Calculated properties

PET-MAD-S 1.6 (machine-learned potential) gives hexagonal lanthanum oxide (#164) ((0001) biaxial strain, ε = -3%) a mean atomic volume of 15.8 A^3/atom. Experimentally, unstrained La2O3 (Ia-3) has a volume of 18.62 Å³/atom (diffraction).
PBEsol gives monoclinic silver lanthanum tungstate (#12) (remark: without LO-TO splitting) an ω_max(Γ) of 918 1/cm.
HSE06@PBE gives monoclinic strontium zinc tungstate (#14) ((001) biaxial strain, ε = +1%) (remark: doubtful: the step to a band edge, which was taken from another method's bands, may not hold here) a calculated electronic band gap of 4.92 eV.
PBE predicts that orthorhombic Fe₂WB₃ (#63) has a volumetric mass density of 10.27 g/cm3, a ⟨dNN⟩ of 1.962 Å, an a-axis lattice constant of 3.113 Å, a b-axis lattice constant of 7.816 Å and a unit-cell parameter c of 8.721 Å.
PBEsol gives monoclinic ZnMn₂CdTe₄ (#8) ((001) biaxial strain, ε = +2%) an a-axis lattice constant of 14.90 Å, a b-axis lattice constant of 4.523 Å, a unit-cell parameter c of 7.564 Å, a volumetric mass density of 5.307 g/cm3, a ⟨dNN⟩ of 2.695 Å and a minimum first-shell coordination distance d_min of Cd of 2.815 Å.
MACE-MPA-0 (machine-learned potential) gives hexagonal Pb₂Mo (#181) (under uniaxial strain of -1.5% in the [11̄00] direction) a mean atomic volume of 22.4 A^3/atom.
PBEsol gives Ba3Ti2SnO9 (Cmm2) (-1.2% uniaxial strain along [010]) an E(ε) − E(0) of 1.691 meV atom⁻¹ and an applied uniaxial stress (σ > 0 for tension) of -3.269 GPa.
r²SCAN gives rhombohedral Li₂Br₃ (#167) (remark: doubtful: it includes the strain energy of another functional's geometry) an E_form of -1.31 eV atom⁻¹.